Computed values

compound & space group & system & measured & method & remark & result \\
\hline
CoIn2 & Fddd & - & a = 5.282, b = 9.402, c = 17.846 Å (diffraction, on the paper's own axes), density 8.68 g/cm³ (CuMg2 type) & DFT (r2SCAN) & - & a 5.161 Å; lattice constant b 9.487 Å; unit-cell parameter c 17.68 Å; ρ 8.857 g/cm³; average nearest-neighbor distance 2.657 Å; minimum distance from Co to its nearest neighbors 2.653 Å \\
Re2SSeTe2 & P3m1, no. 156 & - & - & r2SCAN+rVV10 & doubtful & a 3.338 Å; unit-cell parameter c 26.89 Å; mean distance between the rhenium site and the 6 closest atoms 2.586 Å \\
IrGe & #62 & - & a = 5.605, b = 3.484, c = 6.296 Å (orthorhombic MnP-type, Pnma setting, single crystal X-ray diffraction, on the paper's own axes) & DFT (r2SCAN) & - & a 5.570 Å; lattice constant b 3.595 Å; unit-cell parameter c 6.268 Å; ρ 14.02 g/cm³; average nearest-neighbor distance 2.484 Å; minimum distance from Ge to its nearest neighbors 2.484 Å \\
K2TlPO4 & Imm2 & - & - & hybrid DFT (HSE06) & - & a 5.716 Å; lattice constant b 8.182 Å; unit-cell parameter c 6.063 Å; ρ 4.422 g/cm³; average nearest-neighbor distance 1.929 Å \\
hexagonal CsNiF$_{3}$ & #194 & magnetic moments reversed on every other (0001) plane & CsNiF3 (P63/mmc): a = 6.236, c = 5.225 Å (diffraction) & DFT (r2SCAN) & - & a 6.234 Å; unit-cell parameter c 5.202 Å; ρ 4.716 g/cm³; average nearest-neighbor distance 2.234 Å \\
Sc$_{2}$CrNi$_{9}$ & #123 & +0.5% strain applied along the [001] axis & - & DFT-PBEsol & - & a 3.584 Å; unit-cell parameter c 10.88 Å; ρ 7.968 g/cm³; average nearest-neighbor distance 2.483 Å; minimum distance from Ni to its nearest neighbors 2.432 Å; distance from Ni to its farthest first-shell neighbor 2.653 Å \\
PdSn & #62 & -1.6% strain applied along the [010] axis & PdSn (oP8, Pnma): a = 6.13 Å (on the paper's own axes) & DFT (r2SCAN) & - & a 6.204 Å; lattice constant b 3.852 Å; unit-cell parameter c 6.526 Å; ρ 9.588 g/cm³; average nearest-neighbor distance 2.668 Å; minimum distance from Sn to its nearest neighbors 2.668 Å \\
Ca$_{2}$CoI$_{6}$ & #162 & under an applied pressure of 1 GPa & - & r2SCAN+rVV10 & - & a 7.426 Å; unit-cell parameter c 6.722 Å; ρ 4.659 g/cm³; average nearest-neighbor distance 2.895 Å; mean distance between the cobalt site and the 6 closest atoms 2.841 Å \\
HfPt$_{3}$Se$_{5}$Te$_{3}$ & #156 & - & - & r2SCAN+rVV10 & - & a 3.825 Å; unit-cell parameter c 22.43 Å; ρ 9.002 g/cm³; average nearest-neighbor distance 2.629 Å \\
Sr$_{2}$Ir & #225 & - & - & DFT (r2SCAN) & - & a 7.225 Å; ρ 6.472 g/cm³; average nearest-neighbor distance 3.128 Å; minimum pair distance r$_{min}$ around Ir sites 3.128 Å \\
ordered Mg$_{0.5}$Hg$_{0.5}$GeP$_{2}$ & #82 & +2.4% strain applied along the [001] axis & - & hybrid DFT (HSE06) & - & a 5.683 Å; unit-cell parameter c 11.03 Å; ρ 4.607 g/cm³; average nearest-neighbor distance 2.389 Å; minimum distance from P to its nearest neighbors 2.337 Å; distance from P to its farthest first-shell neighbor 2.561 Å \\
Ta$_{5}$MoSi$_{8}$ & #38 & - & - & DFT (r2SCAN) & - & a 4.656 Å; lattice constant b 4.655 Å; unit-cell parameter c 19.23 Å; ρ 9.763 g/cm³; average nearest-neighbor distance 2.673 Å \\
Mo$_{2}$IrO$_{6}$ & #164 & under an applied pressure of 10 GPa & - & DFT (r2SCAN) & not the ground state & a 3.479 Å; unit-cell parameter c 8.265 Å; ρ 9.204 g/cm³; average nearest-neighbor distance 2.079 Å; minimum distance from Mo to its nearest neighbors 2.093 Å; distance from Mo to its farthest first-shell neighbor 2.125 Å \\
21H-SiC & P3m1 & +3% biaxial strain in the (0001) plane & unstrained SiC (19H, P3m1): a = 3.08, c = 47.85 Å; unstrained SiC (phase not stated): density 3.16 g/cm³ & DFT (r2SCAN) & - & a 3.171 Å; unit-cell parameter c 52.60 Å; ρ 3.052 g/cm³; average nearest-neighbor distance 1.893 Å; minimum distance from C to its nearest neighbors 1.891 Å; distance from C to its farthest first-shell neighbor 1.932 Å \\
ZrSnPt$_{3}$Se$_{10}$ & #156 & +0.8% (0001) biaxial strain & - & r2SCAN+D3(BJ) & - & a 3.785 Å; unit-cell parameter c 27.73 Å; ρ 7.650 g/cm³; average nearest-neighbor distance 2.593 Å; minimum distance from Zr to its nearest neighbors 2.688 Å; distance from Zr to its farthest first-shell neighbor 2.695 Å \\
AgC$_{5}$N$_{6}$H$_{3}$ & #14 & -1.2% strain applied along the [001] axis & AgC5N6H3 (P21/c): a = 3.546, b = 12.373, c = 14.679 Å (single crystal, single-crystal X-ray diffraction, on the paper's own axes) & DFT (r2SCAN) & doubtful: two programs disagree under PBEsol & a 3.562 Å \\
CsFeI$_{3}$ & #194 & magnetic moments reversed on every other (0001) plane & - & hybrid DFT (HSE06) & - & a 8.300 Å; unit-cell parameter c 6.903 Å; ρ 4.593 g/cm³; average nearest-neighbor distance 3.119 Å \\
Sr3WO6 & C2/m & +2% biaxial strain in the (010) plane & - & hybrid DFT (HSE06) & - & a 10.32 Å; lattice constant b 5.826 Å; unit-cell parameter c 6.095 Å; ρ 5.899 g/cm³; average nearest-neighbor distance 2.100 Å; minimum distance from W to its nearest neighbors 1.928 Å \\
Sc$_{3}$CoAg$_{2}$ & #65 & - & - & DFT (r2SCAN) & - & a 4.634 Å; lattice constant b 13.85 Å; unit-cell parameter c 6.814 Å; ρ 6.219 g/cm³; average nearest-neighbor distance 2.772 Å; minimum distance from Sc to its nearest neighbors 2.677 Å \\
LaIBr & #11 & - & - & rVV10 & - & a 7.187 Å; lattice constant b 4.241 Å; unit-cell parameter c 7.308 Å; ρ 5.155 g/cm³; average nearest-neighbor distance 3.133 Å; lattice parameter β (conventional cell) 90.65 degrees \\
Cr$_{2}$Hf$_{2}$C$_{3}$ & #12 & - & - & DFT (r2SCAN) & - & a 10.70 Å; lattice constant b 3.106 Å; unit-cell parameter c 5.201 Å; ρ 10.19 g/cm³; average nearest-neighbor distance 2.037 Å; lattice parameter β (conventional cell) 110.4 degrees \\
ordered Mg$_{3}$PdAl$_{0.5}$Ga$_{0.5}$ & #25 & - & - & DFT (r2SCAN) & - & a 4.507 Å; lattice constant b 7.916 Å; unit-cell parameter c 5.334 Å; ρ 3.974 g/cm³; average nearest-neighbor distance 2.601 Å; minimum distance from Ga to its nearest neighbors 2.499 Å \\
CoNiCu$_{3}$ & #44 & under an applied pressure of 5 GPa & - & DFT-PBEsol & - & a 2.437 Å; lattice constant b 3.572 Å; unit-cell parameter c 12.27 Å; ρ 9.586 g/cm³; average nearest-neighbor distance 2.424 Å; minimum distance from Co to its nearest neighbors 2.404 Å \\
Au3Ag7 & C2/m & - & - & DFT (r2SCAN) & - & a 14.83 Å; lattice constant b 4.079 Å; unit-cell parameter c 5.849 Å; ρ 12.89 g/cm³; average nearest-neighbor distance 2.897 Å; lattice parameter β (conventional cell) 101.5 degrees \\
ordered GaTe$_{0.25}$Se$_{0.75}$ & #8 & - & - & r2SCAN+D3(BJ) & - & a 13.27 Å; lattice constant b 7.667 Å; unit-cell parameter c 9.265 Å; ρ 5.106 g/cm³; average nearest-neighbor distance 2.466 Å; lattice parameter β (conventional cell) 117.4 degrees \\
PbAl$_{2}$SnO$_{6}$ & #38 & - & - & hybrid DFT (HSE06) & - & a 3.396 Å; lattice constant b 7.409 Å; unit-cell parameter c 8.937 Å; ρ 7.029 g/cm³; average nearest-neighbor distance 1.908 Å \\
CH$_{4}$N$_{2}$Se & #18 & under an applied pressure of 2 GPa & - & HSE06+D3 & - & a 3.815 Å; lattice constant b 7.802 Å; unit-cell parameter c 5.589 Å; ρ 2.456 g/cm³; average nearest-neighbor distance 1.157 Å; minimum distance from H to its nearest neighbors 1.014 Å \\
ordered ScSbSe$_{1.5}$Te$_{1.5}$ & #6 & - & - & r2SCAN+D3(BJ) & - & a 7.010 Å; lattice constant b 4.047 Å; unit-cell parameter c 10.28 Å; ρ 5.594 g/cm³; average nearest-neighbor distance 2.745 Å; lattice parameter β (conventional cell) 104.0 degrees \\
PtCuAl$_{6}$ & #123 & - & - & DFT (r2SCAN) & - & a 3.951 Å; unit-cell parameter c 7.647 Å; ρ 5.850 g/cm³; average nearest-neighbor distance 2.671 Å; minimum distance from Al to its nearest neighbors 2.631 Å; distance from Al to its farthest first-shell neighbor 2.873 Å \\
TaWRh$_{4}$Ni$_{2}$ & #38 & - & - & DFT (r2SCAN) & - & a 4.292 Å; lattice constant b 5.409 Å; unit-cell parameter c 9.305 Å; ρ 13.74 g/cm³; average nearest-neighbor distance 2.631 Å \\
TaSi$_{2}$ & #12 & -1% strain applied along the [001] axis & unstrained TaSi2 (C40, P6222): density 9.1 g/cm³ & DFT (r2SCAN) & - & a 9.388 Å; lattice constant b 2.808 Å; unit-cell parameter c 8.132 Å; ρ 8.106 g/cm³; average nearest-neighbor distance 2.580 Å; minimum distance from Si to its nearest neighbors 2.517 Å \\
C5H4N2O3S2 & P-1 & at 2 GPa & C5H4N2O3S2 (P-1): a = 5.833, b = 7.459, c = 9.197 Å (293 K, X-ray diffraction, on the paper's own axes) & HSE06+D3 & - & a 5.663 Å; lattice constant b 7.215 Å; unit-cell parameter c 8.690 Å; ρ 2.100 g/cm³; average nearest-neighbor distance 1.230 Å \\